Simulation summary

PBE gives SnGeO4 [Pmmm] a volume of 11.3 Å³ per atom.
PBEsol+D3 gives ordered Al0.5Ga0.5As [Pmn2_1] a volume of 22.8 Å³ per atom.
PBEsol predicts that wurtzite GaN [P6_3mc] (biaxial ε∥ = +3%, (11-20) plane) has a volume of 12.0 Å³ per atom. Experimentally, unstrained GaN (P63mc) has a volume of 11.52 Å³/atom (diffraction).
PET-OMAD-S (machine-learned potential) gives Al3Y2Sc2N7 [Cm] a volume of 11.3 Å³ per atom.
PBEsol gives Zr2HfN3 [P-6m2] a volume of 11.6 Å³ per atom.
PET-MAD-S 1.6 (machine-learned potential) gives CsSbSe2 [P2/c] a volume of 40.0 Å³ per atom. As measured, CsSbSe2 (P21/c) has a volume of 35.65 Å³/atom (diffraction).
MACE-MPA-0+D3(BJ) (machine-learned potential) gives ScSbSe2Te [R3m] (uniaxially strained by +2.25% along [1-100]) a volume of 26.5 Å³ per atom.
PBE+D3(BJ) gives TiW2MoS8 [Pmm2] a volume of 17.5 Å³ per atom.